Computed values

Formula & Space group & System & Method & Remark & Result & experimental value \\
\hline
monoclinic ScCuO$_{2}$ & C2/m & - & LDA & - & V/N 12.2 A^3/atom & ScCuO2 (P63/mmc): volume 12.77 Å³/atom (100 K, diffraction) \\
orthorhombic PbO & - & Ag$_\text{Pb}$, 1-in-16 replacement & rVV10 & - & energy of substitution 2.96 eV & - \\
orthorhombic TaNbAsP & Imm2 & - & SevenNet-0 (machine-learned potential) & - & V/N 17.1 A^3/atom & - \\
GeSi3O8 & Cmmm & - & r2SCAN0 & - & calculated width of the largest electronic gap close to E$_{F}$ 6.789 eV; calculated occupied-unoccupied gap 6.789 eV & - \\
HfSnC2 & Cm & - & PET-MAD-S 1.6 (machine-learned potential) & - & V/N 15.9 A^3/atom & - \\
CaGaN & P4/nmm & - & PBEsol & - & V/N 15.6 A^3/atom & volume 16.05 Å³/atom (diffraction) \\
orthorhombic La$_{2}$Ni$_{2}$Ga$_{3}$Al & Cmmm & - & r2SCAN & - & DOS within ~0.2 eV of E$_{F}$ 0.674 states/eV per atom & - \\
cubic NaO$_{3}$I & P2$_{1}$3 & - & PBEsol & - & V/N 15.6 A^3/atom & NaO3I (Pna21): volume 14.94 Å³/atom (diffraction) \\
tetragonal Zn$_{5}$SeTe$_{4}$(100) & I$\bar{4}$ & film thickness 9.5 Å & PBE & - & conduction band minimum below the vacuum level 3.80 eV & - \\
monoclinic W$_{2}$Mo$_{2}$S$_{7}$Se & Cm & P$_\text{S}$ (site 4 of 7), 1-in-14 replacement & PBE+D3(BJ) & - & unit-cell parameter a 24.66 Å; b lattice parameter 3.179 Å; length of lattice vector c 5.503 Å; mean dopant–neighbour distance over the 3 closest atoms 2.413 Å; ΔV/V (per-atom volumes) -0.774 % & - \\
orthorhombic GaAl$_{4}$N$_{5}$ & Imm2 & C$_\text{N}$ (next to 2 Al and 2 Ga), doped with 10% carbon & PBE+D3(BJ) & doubtful & total magnetization of the cell 0.499 μB; maximum local spin moment 0.247 μB & - \\
rhombohedral Al$_{2}$CS(11$\bar{2}$0) & R3m & film thickness 6.9 Å & PBEsol & - & valence band maximum below the vacuum level 4.89 eV & - \\